Simulation summary

formula	space group	system	method	remark	result	expt.
HfWSbP	Imm2, no. 44	(001) in-plane biaxial strain of -1.2%	GGA-PBEsol	doubtful	average Fermi velocity 4.524 10⁵ m/s	-
epsilon-titanium dihydride	-	-	RPBE	doubtful	average Fermi velocity 2.433 10⁵ m/s	-
Sn₂GeC	P4̄m2, no. 115	(001) in-plane biaxial strain of +1%	GGA-PBEsol	-	average Fermi velocity 3.645 10⁵ m/s; strain-induced change in total energy 1.302 meV atom⁻¹; average in-plane normal stress (+ tensile, − compressive) 1.112 GPa	-
Cr₂CoTl	Fm3̄m, no. 225	-	GGA-PBE	-	average Fermi velocity 2.015 10⁵ m/s; spin polarization near the Fermi level 53.65 %; largest atomic spin magnetic moment 3.073 μB	-
ZrN	P63/mmc	+1.6% biaxial strain in the (0001) plane	GGA-PBEsol	doubtful	average Fermi velocity 4.655 10⁵ m/s	-
AuAg₃	Cmmm, no. 65	-1.5% [001] uniaxial strain	rSCAN	doubtful	average Fermi velocity 12.39 10⁵ m/s	-
BaAs₂	P6/mmm, no. 191	constrained to the BaSi₂ lattice	r²SCAN	doubtful	average Fermi velocity 6.905 10⁵ m/s	-
L12 Pt₃Zn	-	-	LDA	-	average Fermi velocity 4.566 10⁵ m/s; GH 85.15 GPa; Young's modulus E in the Hill approximation 230.6 GPa; elastic constant C11 335.2 GPa; elastic constant C12 227.5 GPa; elastic constant C44 115.8 GPa	-
NbWMo	P3m1, no. 156	(0001) in-plane biaxial strain of -1%	GGA-PBEsol	-	average Fermi velocity 7.760 10⁵ m/s; strain-induced change in total energy 3.981 meV atom⁻¹; average in-plane normal stress (+ tensile, − compressive) -3.746 GPa	-
TaWN₂	P4/mmm, no. 123	-	TPSS	doubtful	average Fermi velocity 6.851 10⁵ m/s	-
ordered MnS₀.₅Te₀.₅	P3m1, no. 156	-	GGA-PBEsol	-	average Fermi velocity 3.297 10⁵ m/s; largest atomic spin magnetic moment 3.793 μB	-
Cd2Bi	P6/mmm	-	GGA-PBEsol	-	average Fermi velocity 10.10 10⁵ m/s	-
NbP	P63/mmc	-	GGA-PBEsol	doubtful	average Fermi velocity 2.879 10⁵ m/s	-
CuRhO₂	R3̄m, no. 166	under 6 GPa	MS2	doubtful	average Fermi velocity 3.483 10⁵ m/s	-
AuBO₂	R3̄m, no. 166	-	revPBE	-	average Fermi velocity 2.627 10⁵ m/s	-
AlBNSb	P3m1, no. 156	constrained to the AlBNAs lattice	rev-vdW-DF2	doubtful	average Fermi velocity 8.615 10⁵ m/s	-
CdSe	Fm-3m	-	WC	-	average Fermi velocity 4.229 10⁵ m/s; GH 32.11 GPa; Young's modulus E in the Hill approximation 84.84 GPa; elastic constant C11 150.0 GPa; elastic constant C12 43.43 GPa; elastic constant C44 22.59 GPa	CdSe (P63mc): shear modulus 15.3 GPa, Young's modulus 50 GPa
MnTe	P63/mmc	+1.5% biaxial strain in the (11-20) plane	PBE+rVV10L	-	average Fermi velocity 3.445 10⁵ m/s; largest atomic spin magnetic moment 3.768 μB	MnTe (P63/mmc): ordered moment 4.62 μB (for Mn, at 2 K, by neutron diffraction, on a single crystal)
Sn	Pm-3m	-	vdW-DF-cx	-	average Fermi velocity 13.32 10⁵ m/s	-
Cu₂CoAg	Pmmm, no. 47	-	LAK	doubtful	average Fermi velocity 5.404 10⁵ m/s	-
AgAs₃	Pm3̄m, no. 221	-	GGA-PBEsol	doubtful	average Fermi velocity 6.378 10⁵ m/s	-
ordered Hf₀.₅Ti₀.₅N	P6̄m2, no. 187	(112̄0) in-plane biaxial strain of -3%	rSCAN	doubtful	average Fermi velocity 4.462 10⁵ m/s	-
AuAg	P6̄m2, no. 187	-	WC	doubtful	average Fermi velocity 12.44 10⁵ m/s	-
zinc-blende manganese mononitride	F4̄3m, no. 216	(110) in-plane biaxial strain of -1%	GGA-PBEsol	-	average Fermi velocity 1.390 10⁵ m/s; strain-induced change in total energy 0.852 meV atom⁻¹; average in-plane normal stress (+ tensile, − compressive) -1.540 GPa	-
GaBNSb	Pmm2	-	rev-vdW-DF2	doubtful	average Fermi velocity 7.691 10⁵ m/s	-
rock-salt hafnium mononitride	-	-	GGA-PBEsol	doubtful	average Fermi velocity 11.06 10⁵ m/s	-
CdSiBi₂	P4̄m2, no. 115	-	GGA-PBEsol	doubtful	average Fermi velocity 5.817 10⁵ m/s	-
L12 Fe₃Ni	-	(111) in-plane biaxial strain of -2.4%	GGA-PBE	doubtful	average Fermi velocity 2.478 10⁵ m/s	-
B2 IrAl	Pm3̄m, no. 221	-	SCAN	-	average Fermi velocity 3.951 10⁵ m/s; direction-averaged Drude plasma frequency 4.217 eV; ρ × λ (directional average) 26.00 10⁻¹⁶ Ω m²	-
Mo₂RhPt	Pmm2, no. 25	-	GGA-PBEsol	doubtful	average Fermi velocity 4.186 10⁵ m/s	-
hcp Mg	P63/mmc	at 4 GPa	GGA-PBE	doubtful	average Fermi velocity 9.059 10⁵ m/s	-
tantalum mononitride (TaN)	P6₃mc, no. 186	-	LAK	doubtful	average Fermi velocity 2.600 10⁵ m/s	-